Calculated properties

| Formula | Symmetry | System | Theory | Result | experiment |
|---|---|---|---|---|---|
| V14Cd3C7 | R3m | - | DFT (r2SCAN) | average volume per atom 11.9 A^3/atom | - |
| Rb5AgP2 | Immm | - | DFT (r2SCAN) | ρ_calc 3.18 g/cm³; energy above the convex hull of competing phases 200 meV/atom; atomization energy per atom 1.83 eV/atom | - |
| rhombohedral ZnIn2S4 | R3m | - | r²SCAN+rVV10 | ρ_calc 4.42 g/cm³; energy above the convex hull of competing phases 79 meV/atom; atomization energy per atom 3.51 eV/atom | density = 4.38 g/cm³ ((III)a layered polytype) |
| Ti12Mo4N15 | I4/mmm | (001) face, slab: large | RPBE | energy of hydrogen adsorption with the revised Perdew–Burke–Ernzerhof (RPBE) functional -0.37 eV; energy of nitrogen adsorption with the revised Perdew–Burke–Ernzerhof (RPBE) functional -0.98 eV; RPBE adsorption energy difference E_ads(H) − E_ads(N) 0.61 eV | - |
| Y5Pt2In4 | Pbam | (210) face | DFT (r2SCAN) | surface energy γ 1.22 J/m2 | - |
| CuZnPS4 | I-4 | (101) face | DFT (r2SCAN) | surface energy γ 0.35 J/m2 | - |
| ZrTaSi2PS | P4/nmm | - | DFT (r2SCAN) | ρ_calc 6.72 g/cm³; energy above the convex hull of competing phases 29 meV/atom; atomization energy per atom 5.88 eV/atom; D(E_F) 0.17 per eV per atom | - |
| Y3GaO6 | Cmc21 | - | hybrid DFT (HSE06) | calculated smallest valence-to-conduction band separation at the same k-point 5.57 eV | band gap = 5.49 eV (powder, UV-visible absorption) |
| rocksaline MgMoN2 | - | point defect H_i | the study of a defect (r²SCAN, against HSE06's band edges) | defect formation energy for a midgap Fermi level, minimized over the allowed atomic chemical potentials 3.22 eV | - |
| Mn4Ni9Cd8 | P4/m | - | DFT (r2SCAN) | ρ_calc 8.03 g/cm³; atomization energy per atom 3.03 eV/atom; D(E_F) 0.351 per eV per atom | - |
| Ca4RuO6 | R-3c | - | DFT (r2SCAN) | average volume per atom 12.7 A^3/atom | - |
| MgZrN2 | I41/amd | - | DFT (r2SCAN) | hydrogenic donor ionization energy E_D 2.2 meV; orbit radius of a donor electron in the hydrogenic model 63.4 Å; static relative permittivity ε_r screening a point charge 50.7 | - |
| CsTa16Si4Te16 | P422 | - | r²SCAN+rVV10 | ρ_calc 8.22 g/cm³; energy above the convex hull of competing phases 8 meV/atom; atomization energy per atom 5.84 eV/atom; D(E_F) 0.11 per eV per atom | - |
| Cr4ZrN5 | C2/m | (101) face | DFT (r2SCAN) | E_vac − E_F 3.53 eV | - |
| NiGaGe | Cmce | - | DFT (r2SCAN) | shear modulus μ 68 GPa; Young's modulus E 174 GPa | - |
| Nb7Mo2O9 | P4/mmm | - | DFT (r2SCAN) | E_f -2.05 eV/atom | - |